Simulation summary

Task: estimate the GGA-PBE result for LaSr2NbO6 (space group P4/mmm).
Answer: average volume per atom 16 Å³ per atom

Task: estimate the r²SCAN result for PbSn (space group R-3m).
Answer: average volume per atom 29 Å³ per atom

Task: estimate the GGA-PBEsol result for bcc Cs (-1.5% isotropic strain within the (111) plane).
Answer: average volume per atom 107 Å³ per atom
In experiments on unstrained Cs (Im-3m), the volume is 111.66 Å³/atom (78 K, diffraction).

Q: What does WC give for cristobalite-type BAsO4 (space group I-4)?
A: The average volume per atom is 12 Å³ per atom.
In the lab, it shows a volume of 11.26 Å³/atom (diffraction).

Q: What does Stillinger-Weber (force field) give for Zn2STe (space group P-4m2)?
A: The average volume per atom is 24 Å³ per atom.

Q: What does MACE-MPA-0 (machine-learned potential) give for CrWB2 (space group Amm2)?
A: The average volume per atom is 9 Å³ per atom.

Q: What does GGA-PBE give for rock salt OZn (space group Fm-3m, No. 225) (+1.5% isotropic strain within the (001) plane)?
A: The average volume per atom is 10 Å³ per atom.
Experiment gives unstrained OZn (P63mc) a volume of 11.90 Å³/atom (298 K, diffraction).

Task: estimate the GGA-PBE result for ordered Ga1.5Al0.5O3 (space group R3, No. 146) (-1% isotropic strain within the (0001) plane).
Answer: average volume per atom 10 Å³ per atom

Q: What does PET-OMat-S (machine-learned potential) give for CdZn5O6 (space group P3m1)?
A: The average volume per atom is 13 Å³ per atom.

Task: estimate the optB88-vdW result for MoO3Pb (space group Pm-3m, No. 221) (at 20 gigapascals).
Answer: average volume per atom 12 Å³ per atom

Task: estimate the PBE+D3 result for ordered InSe0.75S0.25 (space group P3m1, No. 156).
Answer: average volume per atom 29 Å³ per atom

Task: estimate the revPBE result for WZ AsGa (uniaxial strain ∥ [11-20]: -2.25%).
Answer: average volume per atom 25 Å³ per atom
When unstrained AsGa (F-43m) is measured, the volume is 22.59 Å³/atom (diffraction).

Task: estimate the revTPSS result for ordered Ta0.5Nb0.5N (space group C2, No. 5) (uniaxial strain ∥ [100]: -2.4%).
Answer: average volume per atom 11 Å³ per atom

Q: What does EAM (force field) give for Cu (space group Fm-3m, No. 225)?
A: The average volume per atom is 12 Å³ per atom.
When Cu (Fm-3m) is measured, the volume is 11.81 Å³/atom (diffraction).

Q: What does MACE-MPA-0 (machine-learned potential) give for ordered Ga0.75Al0.25As (space group Cm, No. 8) (-0.5% isotropic strain within the (001) plane)?
A: The average volume per atom is 23 Å³ per atom.

Task: estimate the MACE-MPA-0 (machine-learned potential) result for ScGaAl2O6 (space group P-3m1).
Answer: average volume per atom 10 Å³ per atom

Task: estimate the GGA-PBEsol result for Co2Sn2Th (space group P4/nmm, No. 129) (ferromagnetic order).
Answer: average volume per atom 19 Å³ per atom

Q: What does r2SCAN+SOC give for SnPb5Si2 (space group P3m1)?
A: The average volume per atom is 35 Å³ per atom.

Task: estimate the GGA-PBEsol result for AlIrTi (space group P3m1, No. 156).
Answer: average volume per atom 15 Å³ per atom

Q: What does PET-OMat-S+D3(BJ) (machine-learned potential) give for WMoTe4 (space group Cm) (at 1 GPa)?
A: The average volume per atom is 24 Å³ per atom.

Q: What does GFN1-xTB (tight binding) give for NbS2Se2W (space group P-6m2, No. 187) (uniaxial strain ∥ [11-20]: +1.5%)?
A: The average volume per atom is 17 Å³ per atom.

Task: estimate the PBE+D3(BJ) result for Se4TaW (space group P-6m2, No. 187).
Answer: average volume per atom 21 Å³ per atom

Task: estimate the GGA-PBE result for ordered Cd0.2Hg0.4Zn0.4S (space group Imm2, No. 44) (-0.75% isotropic strain within the (010) plane).
Answer: average volume per atom 24 Å³ per atom

Task: estimate the GGA-PBE result for AgNi2Sn (space group F-43m, No. 216).
Answer: average volume per atom 15 Å³ per atom